First-principles data

Experiment gives FeBr2 (P-3m1) a formation enthalpy of -60.02 kcal/mol (298 K). At the GGA-PBEsol level, FeBr₂ [P3̄m1] shows a ΔEf of -0.4 eV per atom.

Experiment gives CuCl (F-43m) a formation enthalpy of -137.2 kJ/mol. At the vdW-DF2 level, zinc-blende CuCl shows a ΔEf of -0.7 eV per atom.

At the PBE0 level, ferroelectric Sn₂P₂S₆ (remark: it relaxed far from the starting structure) shows a ΔEf of -0.4 eV per atom.

According to rev-vdW-DF2, orthorhombic perovskite NdScO₃ has a ΔEf of -3.7 eV per atom.

According to rVV10, LaVO₄ [P2₁/c] has a ΔEf of -3.2 eV per atom.

Measurements on Zr2Ga (I4/mcm) find a formation enthalpy of -160.2 kJ/mol (powder, high-temperature direct synthesis calorimetry). At the LDA level, Zr₂Ga [I4/mcm] shows a ΔEf of -0.5 eV per atom.

According to r²SCAN, cubic elpasolite Cs₂KMnF₆ has a ΔEf of -3.0 eV per atom.

Experiment gives ZnSnAs2 (I-42d) a formation enthalpy of -58.6 kJ/mol. According to optB86b-vdW, chalcopyrite ZnSnAs₂ has a ΔEf of -0.2 eV per atom.

Experiment gives MoSi2 (I4/mmm) a formation enthalpy of -31 kcal/mol (298 K). According to PET-MAD (a learned potential that was trained on r²SCAN), at its own relaxed structure and not DFT's, C11b MoSi₂ has a ΔEf of -0.5 eV per atom.

At the rev-vdW-DF2 level, tetragonal CsPb₂Br₅ [I4/mcm] shows a ΔEf of -1.2 eV per atom.

When ZrO2 (phase not stated) is measured, the formation enthalpy is -1101.3 kJ/mol (298 K). According to HSE06+D3, ZrO₂ [P4₂/nmc] has a ΔEf of -3.6 eV per atom.

According to BLYP, Rb₂Cu₂TiS₄ [P4₂/mcm] has a ΔEf of -1.1 eV per atom.

At the HSE06, corrected for spin-orbit coupling level, Cs2MgSn3Se8 [P212121] (remark: it relaxed far from the starting structure) shows a ΔEf of -0.9 eV per atom.

As measured, NbI5 (phase not stated) has a formation enthalpy of -270.7 kJ/mol (298 K). According to r²SCAN-L, NbI5 [P-1] has a ΔEf of -0.5 eV per atom.

According to BLYP, Sr4V2O4(Se2O5)(SeO3)4 [Fdd2] (remark: it relaxed far from the starting structure) has a ΔEf of -1.8 eV per atom.

At the LDA level, HoAu3 [Pmmn] shows a ΔEf of -0.8 eV per atom.